{"formula": "MgInAlSe4", "sg": "I-4", "case": "Ge substituting for Al, 1 in 8", "xc": "DFT-LDA", "remark": "doubtful: the moment doesn't fit the electron count, so bands are partly filled on this k-mesh", "total magnetic moment per cell [μ_B]": 0.674, "maximum site-projected spin moment [μ_B]": 0.112}
{"formula": "(010)-oriented orthorhombic HfTiNiSi3 surface", "sg": "Amm2", "case": "film 3.7 angstroms in thickness", "xc": "DFT (PBEsol)", "total magnetic moment per atom [μ_B/atom]": 0.3}
{"formula": "tetragonal Sc4CNO2", "sg": "I4/mmm", "case": "Y_Sc (next to 1 C, 1 N and 4 O), 1 in every 16 substituted", "xc": "optB88-vdW", "D(E) averaged from about 0.4 eV below to about 0.4 eV above E_F [states/eV per atom]": 0.208}
{"formula": "cubic copper(I) oxide", "sg": "Pn-3m", "expt.": "band gap = 2.17 eV (cuprite)", "xc": "hybrid DFT (HSE06)", "calculated E_g^dir [eV]": 2.082}
{"formula": "orthorhombic Hf2TiVO8", "sg": "Imm2", "xc": "SevenNet-0 (machine-learned potential)", "remark": "doubtful: the cell and its end members may not have kept one structure", "mixing energy relative to HfVO4 and HfTiO4 in the I41md structure [meV/atom]": 0.801}
{"formula": "tetragonal IrAg8", "sg": "I4/mmm", "case": "neutral v_Ag (next to 10 Ag and 2 Ir), supercell of 27 atoms", "xc": "BEEF-vdW", "D(E) averaged from about 0.4 eV below to about 0.4 eV above E_F [states/eV per atom]": 0.491}
{"formula": "VCl2I", "sg": "Amm2", "case": "Pb substituting for V, 1 in 8", "xc": "rVV10", "D(E) averaged from about 0.4 eV below to about 0.4 eV above E_F [states/eV per atom]": 0.581, "spin polarisation near the Fermi level [%]": 94.08, "total magnetic moment per cell [μ_B]": 13, "maximum site-projected spin moment [μ_B]": 1.865}
{"formula": "(100)-oriented tetragonal CsK2OsO4 surface", "sg": "I-4m2", "case": "film 9.6 angstroms in thickness", "xc": "DFT (PBEsol)", "workfunction [eV]": 3.1}
{"formula": "double perovskite Sr2CrNbO6", "xc": "MACE-MPA-0 (machine-learned potential)", "remark": "not the ground state", "G_Hill [GPa]": 88.77, "aggregate Young's modulus Y (VRH) [GPa]": 225.0, "single-crystal elastic constant C11 [GPa]": 286.9, "single-crystal elastic constant C12 [GPa]": 98.42, "single-crystal elastic constant C44 [GPa]": 85.29, "polycrystalline Poisson's ratio ν (Hill average)": 0.267}
{"formula": "CuI", "sg": "P-3m1", "case": "sheet, 3 layers", "xc": "DFT-LDA", "harmonic mean of the directional hole effective masses [m₀]": 0.536}
{"formula": "zincblende beryllium sulfide", "sg": "F-43m", "case": "Co_Be, 1 in every 27 substituted", "xc": "WC", "total magnetic moment per cell [μ_B]": 3, "maximum site-projected spin moment [μ_B]": 2.078}
{"formula": "cubic TiMnRhSn", "sg": "F-43m", "xc": "DFT (PBEsol)", "unit-cell parameter a [angstrom]": 6.137}
{"formula": "Ba2CaMg3", "sg": "P4/mmm", "xc": "DFT (r2SCAN)", "ΔH_f [eV atom⁻¹]": -0.1}
{"formula": "orthorhombic Ta2NbWRu2", "sg": "Cmmm", "case": "neutral Nb_Ru, supercell of 24 atoms", "xc": "DFT (PBEsol)", "D(E) averaged from about 0.4 eV below to about 0.4 eV above E_F [states/eV per atom]": 0.557}
{"formula": "cubic NbMo", "sg": "Pm-3m", "xc": "WC", "D(E) averaged from about 0.4 eV below to about 0.4 eV above E_F [states/eV per atom]": 0.691}
{"formula": "orthorhombic YScGe2", "sg": "Pmc2_1", "case": "neutral v_Ge (next to 2 Ge, 4 Sc and 3 Y), 32-atom cell, μ_i = μ_i(pure element)", "xc": "DFT (PBEsol)", "formation enthalpy [eV]": 2.4}
{"formula": "cubic Cu7BiO12", "sg": "Im-3", "xc": "r2SCAN+SOC", "D(E) averaged from about 0.4 eV below to about 0.4 eV above E_F [states/eV per atom]": 0.376}
{"formula": "triclinic Ta5Pd", "sg": "P-1", "xc": "DFT (r2SCAN)", "Debye temperature from elastic wave velocities [K]": 270.9}
{"formula": "KTcCl3", "sg": "Cc", "xc": "DFT (r2SCAN)", "unit-cell parameter a [angstrom]": 8.377, "unit-cell parameter b [angstrom]": 14.04, "lattice parameter c [angstrom]": 8.811}
{"formula": "(001)-oriented orthorhombic HfZr5In6 surface", "sg": "Immm", "case": "film 19.8 angstroms in thickness", "xc": "hybrid DFT (HSE06)", "remark": "doubtful: it includes the strain energy of another functional's geometry", "surface formation energy [J/m2]": 1.4}
{"formula": "LiO2Cl", "case": "two-dimensional (2D) nanosheet", "xc": "HSEsol", "calculated largest energy gap near the Fermi level [eV]": 5.424, "calculated energy gap between occupied and unoccupied states [eV]": 5.424}
{"formula": "tetragonal IrNi3", "sg": "P4/mmm", "xc": "DFT (r2SCAN)", "atomic volume [Å3/atom]": 12}
{"formula": "In2AlPAs2", "sg": "P-3m1", "case": "(10-10) surface, 13.4 Å film", "xc": "hybrid DFT (HSE06)", "D(E) averaged from about 0.2 eV below to about 0.2 eV above E_F [states/eV per atom]": 0.186}
{"formula": "hexagonal bismuth tellurochloride", "sg": "P6_3mc", "case": "two-dimensional (2D) nanosheet, 1 monolayer", "xc": "rev-vdW-DF2", "remark": "doubtful", "VBM depth below vacuum [eV]": 6.0}